Computed values

CsScTe2 (space group No. 194); PET-MAD-S 1.6 (machine-learned potential); lowest q = 0 optical phonon frequency ν_opt (minus sign if imaginary) 32.46 cm-1; mean κ_lat (T = 300 K) 2.219 W m-1 K-1; lattice thermal conductivity perpendicular to the c axis at 300 K 2.521 W m-1 K-1; c-axis phonon thermal conductivity κph at T = 300 K 1.615 W m-1 K-1; directionally averaged lattice thermal conductivity at 300 K without isotope scattering 2.236 W m-1 K-1
TiVNb6 (space group No. 123); GGA-PBEsol; bulk modulus 171 GPa
NbRh2Pt (space group No. 123); r²SCAN; cell volume per atom 14.8 Å3/atom
lithium tetrachlorozincate (space group No. 111); r²SCAN (remark: doubtful: two programs disagree under PBEsol); maximum zone-centre vibrational frequency of the computational cell 367.3 cm-1
YPd (space group Cmcm), -2.4% uniaxial strain along [010]; HSE03 (remark: without LO-TO splitting); highest Γ-point phonon frequency 176 cm-1
MoV2N (space group No. 129); HSE; lowest q = 0 optical phonon frequency ν_opt (minus sign if imaginary) 97.44 cm-1
delafossite copper indium oxide (space group No. 166); r²SCAN; cell volume per atom 13.8 Å3/atom; vs measured: volume 13.60 Å³/atom (diffraction)
AlPdNiIn (space group No. 216); SevenNet-l3i5 (machine-learned potential); heat of formation -0.46 eV/atom
L12 TaCo3 (space group No. 221), ε_biax = +0.8% in the (111) plane; PET-MAD-S 1.6 (machine-learned potential); cell volume per atom 11.8 Å3/atom; vs measured: unstrained TaCo3 (Pm-3m): volume 12.36 Å³/atom (diffraction)
CdHg3S3Se (space group No. 160); SOGGA; cell volume per atom 25.9 Å3/atom
Pb7S2Se2Te3 (space group No. 166); r²SCAN; heat of formation -0.60 eV/atom
Rh4Zn3Al (space group I4/mmm); optPBE-vdW; N(E) within ~0.2 eV of EF 0.431 states/eV per atom